When γ-Ag2WO4 in Fd-3m is calculated with r2SCAN0, the cell parameter a is 9.342 Å. Experimentally, it has a = 9.335 Å (powder X-ray diffraction).

We ran optB88-vdW on vacancy-ordered double perovskite cesium hexabromotellurate in Fm-3m and found that its cell parameter a is 10.924 Å. Measurements on Cs2TeBr6 (Fm-3m) find a = 10.869 Å (powder, synchrotron X-ray diffraction).

We ran BLYP on tantalum nickel sulfide in Cmcm (remark: it relaxed far from the starting structure) and found that its cell parameter a is 3.518 Å, its b-axis length is 24.753 Å and its c lattice constant is 15.544 Å. In the lab, Ta2NiS5 (Cmcm) shows a = 3.415, b = 12.146, c = 15.097 Å (orthorhombic, earlier experimental structure determination, on the paper's own axes).

When hexagonal Pd2Ge in P-62m is calculated with rev-vdW-DF2, the cell parameter a is 6.762 Å and the c lattice constant is 3.434 Å. Experiment gives it a = 6.712, c = 3.408 Å (Fe2P type).

When Heusler Co₂TiAl is calculated with LDA, the cell parameter a is 5.697 Å. Measurements on it find a = 5.85 Å (powder X-ray diffraction).

We ran BEEF-vdW on diphosphorus pentaselenide in P2₁/c and found that its cell parameter a is 7.287 Å, its b-axis length is 22.242 Å, its c lattice constant is 6.286 Å and its unit cell parameter beta is 114.71 deg.

When calcium metavanadate in C2/m is calculated with r2SCAN, the cell parameter a is 10.120 Å, the c lattice constant is 7.128 Å and the unit cell parameter beta is 103.48 deg. Experimentally, it has a = 10.063, b = 3.674, c = 7.04 Å (powder, synchrotron X-ray diffraction, on the paper's own axes).

We ran revPBE+D3 on B20 PtAl in P2₁3 and found that its cell parameter a is 4.833 Å. In experiments on it, a = 4.866 Å (FeSi type).

We ran PBEsol on the gadolinium scandium sulfide GdScS₃ in Pnma and found that its cell parameter a is 7.012 Å, its b-axis length is 9.373 Å and its c lattice constant is 6.304 Å. In the lab, it shows a = 7.036, b = 9.457, c = 6.383 Å (diffraction, on the paper's own axes).

When the cesium cadmium indium telluride CsCdInTe₃ in C2/c is calculated with PBE, the cell parameter a is 12.865 Å, the b-axis length is 12.865 Å, the c lattice constant is 24.901 Å and the unit cell parameter beta is 97.42 deg.

When lutetium nickel borocarbide in I4/mmm is calculated with HSE06+D3, the cell parameter a is 3.428 Å and the c lattice constant is 10.270 Å. In experiments on LuNi2B2C (I4/mmm), a = 3.462 Å (298 K).

When lanthanum copper oxyselenide in P4/nmm is calculated with PBE0, the cell parameter a is 4.058 Å and the c lattice constant is 8.850 Å. Experiment gives LaCuOSe (P4/nmm) a = 4.066, c = 8.812 Å.

We ran OFR2 on Na2CdGe2S6 in Cc and found that its cell parameter a is 7.244 Å, its b-axis length is 12.596 Å, its c lattice constant is 11.537 Å and its unit cell parameter beta is 98.67 deg.

We ran B3LYP on alpha-manganese sulphate and found that its cell parameter a is 5.313 Å, its b-axis length is 8.225 Å and its c lattice constant is 6.944 Å. Experiment gives it a = 5.267, b = 8.046, c = 6.848 Å (diffraction, on the paper's own axes).

We ran BEEF-vdW on 9R-barium ruthenium trioxide and found that its cell parameter a is 5.824 Å and its c lattice constant is 21.992 Å. As measured, it has a = 5.75, c = 21.6 Å (9R, ceramic).

When B12 Ga3 I1 K3 S12 Sm1 in P6₃22 is calculated with vdW-DF-cx, the cell parameter a is 12.885 Å and the c lattice constant is 9.243 Å. Experimentally, it has a = 12.921, c = 9.318 Å (293 K, diffraction).

When the potassium copper indium selenide K₂CuIn₃Se₆ in C2/c is calculated with rev-vdW-DF2, the cell parameter a is 11.538 Å, the b-axis length is 11.545 Å, the c lattice constant is 21.409 Å and the unit cell parameter beta is 97.91 deg.

When D023 hafnium trialuminide is calculated with BLYP, the cell parameter a is 4.037 Å and the c lattice constant is 17.433 Å. As measured, it has a = 3.99, c = 17.15 Å (X-ray diffraction).

We ran LAK on I5 La1 O16 V1 in P2₁/c and found that its cell parameter a is 7.628 Å, its b-axis length is 18.270 Å, its c lattice constant is 12.753 Å and its unit cell parameter beta is 124.29 deg.

When stibnite-type bismuth trisulfide is calculated with revTPSS, the cell parameter a is 11.332 Å, the b-axis length is 3.988 Å and the c lattice constant is 11.072 Å. Experiment gives Bi2S3 (Pnma) a = 11.316, b = 3.971, c = 11.178 Å (diffraction, on the paper's own axes).

When the cesium yttrium mercury selenide CsYHgSe₃ in Cmcm is calculated with HSE06+D3, the cell parameter a is 4.179 Å, the b-axis length is 15.566 Å and the c lattice constant is 10.902 Å. In the lab, CsYHgSe3 (Cmcm) shows a = 4.223, b = 15.839, c = 10.997 Å (153 K, diffraction, on the paper's own axes).

We ran r2SCAN+rVV10 on B2 HfRh and found that its cell parameter a is 3.242 Å. Measurements on HfRh (Pm-3m) find a = 3.227 Å (experimental value quoted from Pearson's Handbook).

When half-Heusler HfCoSb in F-43m is calculated with PBE, the cell parameter a is 6.071 Å. As measured, it has a = 6.04 Å.

We ran PBE on the yttrium nickel carbide YNiC₂ in Amm2 and found that its cell parameter a is 3.612 Å, its b-axis length is 4.516 Å and its c lattice constant is 6.003 Å. As measured, YNiC2 (Amm2) has a = 3.572, b = 4.507, c = 6.032 Å (single crystal, 320 K, single-crystal X-ray diffraction, on the paper's own axes).

When rubidium iron molybdate in P-3m1 is calculated with BEEF-vdW, the cell parameter a is 5.774 Å and the c lattice constant is 7.863 Å. In experiments on it, a = 5.69, c = 7.48 Å.

When FeB-type YNi is calculated with PBE0, the cell parameter a is 6.903 Å, the b-axis length is 4.332 Å and the c lattice constant is 5.327 Å. In the lab, it shows a = 7.12 Å (single crystal, single-crystal rotation and Weissenberg X-ray photographs, on the paper's own axes).

When LaCuOS in P4/nmm is calculated with HSE06, the cell parameter a is 3.984 Å and the c lattice constant is 8.561 Å. In the lab, it shows a = 3.993, c = 8.553 Å (ZrCuSiAs type).

When A15 Zr3Au in Pm-3n is calculated with r2SCAN+D3, the cell parameter a is 5.477 Å. Measurements on it find a = 5.486 Å (diffraction).

We ran vdW-DF2 on Ru2MnGe in Fm-3m and found that its cell parameter a is 6.154 Å. When it is measured, a = 5.985 Å (L21, 298 K).

We ran r2SCANh on the barium silver germanide Ba₄Ag₃Ge₂₀ in Pm-3n and found that its cell parameter a is 10.861 Å. When it is measured, a = 10.84 Å (diffraction).

When ErPO4 in I41/amd is calculated with r2SCAN+D3, the cell parameter a is 6.812 Å and the c lattice constant is 5.962 Å. As measured, it has a = 6.851, c = 5.997 Å (xenotime, single crystal, single-crystal X-ray diffraction).

We ran optB86b-vdW on LiBH4 in Pnma and found that its cell parameter a is 7.066 Å, its b-axis length is 4.362 Å and its c lattice constant is 6.574 Å.